Computed values

DFT-LDA predicts that As₂Ga₈P₃Sb₃ in Pm ((100) biaxial strain, ε = +2.4%) has an atomic volume of 24 Å^3/atom.

optB86b-vdW predicts that GeO₈SiZr₂ in Cmm2 has an atomic volume of 11 Å^3/atom.

AM05 gives AgMo in Cmmm (uniaxial strain ∥ [100]: -1.5%) an atomic volume of 16 Å^3/atom.

rev-vdW-DF2 gives AlBN₂ in Amm2 an atomic volume of 11 Å^3/atom.

SevenNet-0 (machine-learned potential) predicts that HfO₈Ta₂Zr in Pm has an atomic volume of 12 Å^3/atom.

DFT (PBEsol) predicts that CN₃NbW₃ in Cm has an atomic volume of 10 Å^3/atom.

PET-OMat-S (machine-learned potential) predicts that CoLi₆Sb₂ in P6̄2m has an atomic volume of 18 Å^3/atom.

SevenNet-l3i5 (machine-learned potential) predicts that Al₃As₃Ga₂Sb₂ in R3m has an atomic volume of 26 Å^3/atom.

DFT (PBE) predicts that CoNi₃Si₈ in C2/m (uniaxial strain ∥ [010]: -1%) has an atomic volume of 13 Å^3/atom.

PET-MAD-S 1.6 (machine-learned potential) predicts that Cs2LiScCl6 in R-3m (+1.2% biaxial strain in the (10-10) plane) has an atomic volume of 28 Å^3/atom. In the lab, unstrained Cs2LiScCl6 (R-3m) shows a volume of 27.66 Å³/atom (diffraction).

r2SCAN meta-GGA gives β-tungsten monoboride in Cmcm (uniaxial strain ∥ [001]: +1.5%) an atomic volume of 10 Å^3/atom. As measured, unstrained WB (I41/amd) has a volume of 10.27 Å³/atom (diffraction).

DFT (PBEsol) predicts that AlGaO₄Zn in Imma ((001) biaxial strain, ε = +1.2%) has an atomic volume of 10 Å^3/atom.

PET-OMAD-S (machine-learned potential) predicts that niobium carbide in P6₃/mmc has an atomic volume of 13 Å^3/atom. In experiments on NbC (Fm-3m), the volume is 11.16 Å³/atom (diffraction).

PET-OMAD-S (machine-learned potential) predicts that SiGe3O8 in C2 (+2% uniaxial strain along [010]) has an atomic volume of 15 Å^3/atom.

rigid-ion Morse (force field) predicts that rock-salt ZnO in Fm-3m (-2% biaxial strain in the (110) plane) has an atomic volume of 9 Å^3/atom. Experiment gives unstrained ZnO (P63mc) a volume of 11.90 Å³/atom (293 K, diffraction).

MACE-MPA-0 (machine-learned potential) predicts that NiRuSi₂ in P2₁ has an atomic volume of 12 Å^3/atom.